Computed values

MgCrN₂ (#33)
functional: r2SCAN
crystal density: 3.72 g cm⁻³
energy above the convex hull of competing phases: 55 meV atom⁻¹
crystal binding energy relative to isolated atoms: 4.51 eV per atom
density of states at the Fermi energy: 0.11 per eV per atom

spinel LiV₂O₄
functional: r2SCAN
crystal density: 4.15 g cm⁻³
energy above the convex hull of competing phases: 7 meV atom⁻¹
crystal binding energy relative to isolated atoms: 5.80 eV per atom
density of states at the Fermi energy: 0.15 per eV per atom

serrabrancaite (MnPO₄·H₂O)
functional: r²SCAN+U+rVV10
mean atomic volume: 9.7 Å3/atom
experiment: volume = 9.05 Å³/atom (4 K, diffraction)

MgV₂O₆ (#139)
functional: PBE
magnetization M: 0.00 μB per atom

ScCuSb (#186)
functional: PBE
magnetization M: 0.00 μB per atom

Ti3Te4 (R-3m)
functional: r²SCAN+rVV10
crystal density: 6.15 g cm⁻³
energy above the convex hull of competing phases: 88 meV atom⁻¹
crystal binding energy relative to isolated atoms: 4.32 eV per atom
density of states at the Fermi energy: 0.56 per eV per atom

Li2FeAlO4 (Pmn21)
functional: r2SCAN
formation energy: -2.40 eV per atom

P₃BrCl₁₄ (#87)
functional: r²SCAN+rVV10
mean atomic volume: 25.2 Å3/atom

Ba₉Dy₄Ga₂O₁₈ (#147)
functional: HSE06
formation energy: -2.85 eV per atom

Li₃MgOsO₅ (#15)
functional: r2SCAN
crystal density: 5.88 g cm⁻³
energy above the convex hull of competing phases: -3 meV atom⁻¹
crystal binding energy relative to isolated atoms: 4.91 eV per atom

V₃ReB₄ (#25)
functional: PBE
crystal density: 8.53 g cm⁻³
crystal binding energy relative to isolated atoms: 6.85 eV per atom
density of states at the Fermi energy: 0.47 per eV per atom

CaZnAs₂ (#44)
functional: HSE06
calculated bandgap: 0.25 eV

Tl₂NiF₄ (#139)
functional: r²SCAN+rVV10
crystal density: 8.07 g cm⁻³
energy above the convex hull of competing phases: -9 meV atom⁻¹
crystal binding energy relative to isolated atoms: 3.98 eV per atom

P₄Se₃S₃Br₆ (#146)
functional: r²SCAN+D4
magnetization M: 0.00 μB per atom

Na₂C₂O₅ (#38)
functional: HSE06
formation energy: -1.61 eV per atom

SrNb₄O₆ (#123)
functional: r2SCAN
magnetization M: 0.00 μB per atom